With r2SCAN, we obtain for MgPdZn (Amm2) a density of 7.090 g/cm³, a mean distance to the nearest neighbour of 2.681 Å, a lattice constant a of 4.154 Å, a lattice constant b of 3.504 Å, a lattice constant c of 12.62 Å and a mean distance from the Pd site to its 12 nearest neighbours of 2.803 Å.

With r2SCAN, we obtain for TlScF6 (R-3) a density of 4.927 g/cm³, a mean distance to the nearest neighbour of 2.036 Å and a mean distance from the Sc site to its 6 nearest neighbours of 2.018 Å.

Calculations on ZnPd$_{5}$Se (No. 123) with r2SCAN yield a density of 10.26 g/cm³, a mean distance to the nearest neighbour of 2.601 Å, a lattice constant a of 3.955 Å, a lattice constant c of 7.000 Å and a mean distance from the Se site to its 8 nearest neighbours of 2.545 Å. When it is measured, a = 3.936, c = 6.913 Å (single crystal, 100 K, single-crystal synchrotron X-ray diffraction).

With PBEsol, we obtain for Hg$_{2}$MgS$_{3}$ (No. 71) a density of 7.348 g/cm³, a mean distance to the nearest neighbour of 2.645 Å, a lattice constant a of 3.834 Å, a lattice constant b of 5.309 Å, a lattice constant c of 11.58 Å and a mean distance from the Hg site to its 6 nearest neighbours of 2.729 Å.